DFT results

With r²SCAN+rVV10, we obtain for C14H18O6 [P-1] a slope of Eg versus pressure of -75.9 meV/GPa, a calculated V(dE_g/dV) of 1.10 eV, a calculated volume deformation potential of the minimum direct band gap of 1.03 eV and a bulk modulus −V(∂P/∂V) of 14.5 GPa. Calculations on orthorhombic SiSF2 [Pnna] with r²SCAN+rVV10 yield a slope of Eg versus pressure of -371 meV/GPa, a calculated V(dE_g/dV) of 2.79 eV, a calculated volume deformation potential of the minimum direct band gap of 2.79 eV and a bulk modulus −V(∂P/∂V) of 7.5 GPa. With r2SCAN, we obtain for Sr2GaNbO6 [C2/m] a slope of Eg versus pressure of 17.7 meV/GPa, a calculated V(dE_g/dV) of -3.14 eV, a calculated volume deformation potential of the minimum direct band gap of -3.16 eV and a bulk modulus −V(∂P/∂V) of 178 GPa. With r²SCAN+rVV10, we obtain for rhombohedral Ag3Sc3HfTe8 [R-3m] a slope of Eg versus pressure of -58.2 meV/GPa, a calculated V(dE_g/dV) of 2.93 eV, a calculated volume deformation potential of the minimum direct band gap of 2.49 eV and a bulk modulus −V(∂P/∂V) of 50.3 GPa. With r²SCAN+rVV10, we obtain for monoclinic C10H11N3O [Cc] a slope of Eg versus pressure of -151 meV/GPa, a calculated V(dE_g/dV) of 1.55 eV, a calculated volume deformation potential of the minimum direct band gap of 1.55 eV and a bulk modulus −V(∂P/∂V) of 10.3 GPa. Calculations on monoclinic CuMo2SbO8 [C2/c] with r2SCAN yield a slope of Eg versus pressure of 23.5 meV/GPa, a calculated V(dE_g/dV) of -1.71 eV, a calculated volume deformation potential of the minimum direct band gap of -1.54 eV and a bulk modulus −V(∂P/∂V) of 72.8 GPa. With r2SCAN, we obtain for orthorhombic Ba2TaO3N [Immm] a slope of Eg versus pressure of -8.1 meV/GPa, a calculated V(dE_g/dV) of 0.98 eV, a calculated volume deformation potential of the minimum direct band gap of 0.98 eV and a bulk modulus −V(∂P/∂V) of 121 GPa. With r²SCAN+U, we obtain for triclinic Mn3TeO8 [P1] a slope of Eg versus pressure of -7.3 meV/GPa, a calculated V(dE_g/dV) of 1.29 eV, a calculated volume deformation potential of the minimum direct band gap of 1.34 eV, a logarithmic volume derivative of the magnetic moment of 0.34 and a bulk modulus −V(∂P/∂V) of 176 GPa. Calculations on tetragonal Nb4Co5Sb5 [I-4] with r2SCAN yield a slope of Eg versus pressure of 5.2 meV/GPa, a calculated V(dE_g/dV) of -0.79 eV, a calculated volume deformation potential of the minimum direct band gap of -1.08 eV and a bulk modulus −V(∂P/∂V) of 152 GPa. Calculations on C28H12F4N4O2S2 [P-1] with r²SCAN+rVV10 yield a slope of Eg versus pressure of 10.7 meV/GPa, a calculated V(dE_g/dV) of -0.15 eV, a calculated volume deformation potential of the minimum direct band gap of -0.24 eV and a bulk modulus −V(∂P/∂V) of 13.5 GPa. Calculations on rhombohedral NiZrF6 [R-3] with r²SCAN+U yield a slope of Eg versus pressure of -52.3 meV/GPa, a calculated V(dE_g/dV) of 0.47 eV, a calculated volume deformation potential of the minimum direct band gap of 0.42 eV, a logarithmic volume derivative of the magnetic moment of -0.01 and a bulk modulus −V(∂P/∂V) of 9.0 GPa. Calculations on monoclinic BaCrF6 [C2/m] with r²SCAN+U yield a slope of Eg versus pressure of -10.1 meV/GPa, a calculated V(dE_g/dV) of 0.60 eV, a calculated volume deformation potential of the minimum direct band gap of 0.60 eV, a logarithmic volume derivative of the magnetic moment of 0.08 and a bulk modulus −V(∂P/∂V) of 59.1 GPa. Calculations on monoclinic Na4GeSe4·14H2O [C2] with r²SCAN+rVV10 yield a slope of Eg versus pressure of 83.7 meV/GPa, a calculated V(dE_g/dV) of -1.91 eV, a calculated volume deformation potential of the minimum direct band gap of -2.27 eV and a bulk modulus −V(∂P/∂V) of 22.8 GPa. Calculations on C7H5ClN2O2 [P-1] with r²SCAN+rVV10 yield a slope of Eg versus pressure of -53.9 meV/GPa, a calculated V(dE_g/dV) of 0.55 eV, a calculated volume deformation potential of the minimum direct band gap of 0.52 eV and a bulk modulus −V(∂P/∂V) of 10.2 GPa. With r²SCAN+rVV10, we obtain for monoclinic In3AsSe3 [Cm] a slope of Eg versus pressure of 84.2 meV/GPa, a calculated V(dE_g/dV) of -2.76 eV, a calculated volume deformation potential of the minimum direct band gap of -2.35 eV and a bulk modulus −V(∂P/∂V) of 32.8 GPa. Calculations on Ba2CuScO4 [P4/mmm] with r2SCAN yield a slope of Eg versus pressure of 12.1 meV/GPa, a calculated V(dE_g/dV) of -1.17 eV, a calculated volume deformation potential of the minimum direct band gap of -1.46 eV and a bulk modulus −V(∂P/∂V) of 97.1 GPa. Calculations on hexagonal BaTcO3 with r2SCAN yield a slope of Eg versus pressure of -27.1 meV/GPa, a calculated V(dE_g/dV) of 3.81 eV, a calculated volume deformation potential of the minimum direct band gap of 2.41 eV, a logarithmic volume derivative of the magnetic moment of 1.08 and a bulk modulus −V(∂P/∂V) of 141 GPa. Calculations on triclinic La2SiO4I2 [P-1] with r²SCAN+rVV10 yield a slope of Eg versus pressure of 25.0 meV/GPa, a calculated V(dE_g/dV) of -0.57 eV, a calculated volume deformation potential of the minimum direct band gap of -0.57 eV and a bulk modulus −V(∂P/∂V) of 22.9 GPa. Calculations on Ag2ZrF6 [P42/mnm] with r2SCAN yield a slope of Eg versus pressure of -42.4 meV/GPa, a calculated V(dE_g/dV) of 2.02 eV, a calculated volume deformation potential of the minimum direct band gap of 2.02 eV and a bulk modulus −V(∂P/∂V) of 47.6 GPa. Calculations on hexagonal Sr3Co(CN)3 [P63/m] with r2SCAN yield a slope of Eg versus pressure of 6.2 meV/GPa, a calculated V(dE_g/dV) of -0.41 eV, a calculated volume deformation potential of the minimum direct band gap of -2.75 eV and a bulk modulus −V(∂P/∂V) of 66.2 GPa. With r2SCAN, we obtain for monoclinic Ag2IrF6 [C2/m] a slope of Eg versus pressure of -39.4 meV/GPa, a calculated V(dE_g/dV) of 2.27 eV, a calculated volume deformation potential of the minimum direct band gap of 1.96 eV, a logarithmic volume derivative of the magnetic moment of 0.08 and a bulk modulus −V(∂P/∂V) of 57.7 GPa. Calculations on tetragonal Cs2CuBrCl6 [I4/mmm] with r²SCAN+rVV10 yield a slope of Eg versus pressure of -62.4 meV/GPa, a calculated V(dE_g/dV) of 1.15 eV, a calculated volume deformation potential of the minimum direct band gap of 1.15 eV and a bulk modulus −V(∂P/∂V) of 18.5 GPa. Calculations on wurtzite boron nitride with r2SCAN yield a slope of Eg versus pressure of -4.7 meV/GPa, a calculated V(dE_g/dV) of 1.83 eV, a calculated volume deformation potential of the minimum direct band gap of -5.23 eV and a bulk modulus −V(∂P/∂V) of 392 GPa. As measured, it has a bulk modulus of 400 GPa (wurtzite, 300 K). As measured, BN (P63/mmc) has a pressure slope of the gap of -36 meV/GPa (for the indirect gap, from the optical absorption edge). With r2SCAN, we obtain for tetragonal Ba3In2F12 [P4/mbm] a slope of Eg versus pressure of 54.5 meV/GPa, a calculated V(dE_g/dV) of -3.56 eV, a calculated volume deformation potential of the minimum direct band gap of -3.56 eV and a bulk modulus −V(∂P/∂V) of 65.4 GPa. With r²SCAN+rVV10, we obtain for triclinic C16H16N2O4 [P-1] a slope of Eg versus pressure of -118 meV/GPa, a calculated V(dE_g/dV) of 1.56 eV, a calculated volume deformation potential of the minimum direct band gap of 0.95 eV and a bulk modulus −V(∂P/∂V) of 13.3 GPa. Calculations on Y3Ga5SnO14 [P321] with r2SCAN yield a slope of Eg versus pressure of 34.2 meV/GPa, a calculated V(dE_g/dV) of -5.02 eV, a calculated volume deformation potential of the minimum direct band gap of -4.80 eV and a bulk modulus −V(∂P/∂V) of 147 GPa. Calculations on monoclinic Ca2YTaO6 [P21/c] with r2SCAN yield a slope of Eg versus pressure of 12.4 meV/GPa, a calculated V(dE_g/dV) of -1.90 eV, a calculated volume deformation potential of the minimum direct band gap of -1.67 eV and a bulk modulus −V(∂P/∂V) of 153 GPa. Calculations on orthorhombic YTiF6 [Immm] with r²SCAN+U yield a slope of Eg versus pressure of -11.8 meV/GPa, a calculated V(dE_g/dV) of 1.06 eV, a calculated volume deformation potential of the minimum direct band gap of 0.96 eV, a logarithmic volume derivative of the magnetic moment of 0.04 and a bulk modulus −V(∂P/∂V) of 89.8 GPa. Calculations on cubic Ca3Fe2Si3O12 [Ia-3d] with r²SCAN+U yield a slope of Eg versus pressure of 9.8 meV/GPa, a calculated V(dE_g/dV) of -1.52 eV, a calculated volume deformation potential of the minimum direct band gap of -1.54 eV, a logarithmic volume derivative of the magnetic moment of 0.01 and a bulk modulus −V(∂P/∂V) of 155 GPa. Experimentally, it has a bulk modulus of 157 GPa (andradite, garnet, single crystal, 298 K, adiabatic, 96 mol% andradite). Calculations on monoclinic Ba6Te5Se [C2/m] with r²SCAN+rVV10 yield a slope of Eg versus pressure of -58.7 meV/GPa, a calculated V(dE_g/dV) of 1.96 eV, a calculated volume deformation potential of the minimum direct band gap of 1.80 eV and a bulk modulus −V(∂P/∂V) of 33.4 GPa. With r2SCAN, we obtain for beta-CdP2 [P43212] a slope of Eg versus pressure of -3.2 meV/GPa, a calculated V(dE_g/dV) of 0.20 eV, a calculated volume deformation potential of the minimum direct band gap of -0.41 eV and a bulk modulus −V(∂P/∂V) of 62.1 GPa. Calculations on Ba3Zr2MoO9 [C2/m] with r²SCAN+U yield a slope of Eg versus pressure of -10.6 meV/GPa, a calculated V(dE_g/dV) of 1.76 eV, a calculated volume deformation potential of the minimum direct band gap of 1.73 eV, a logarithmic volume derivative of the magnetic moment of 0.32 and a bulk modulus −V(∂P/∂V) of 166 GPa.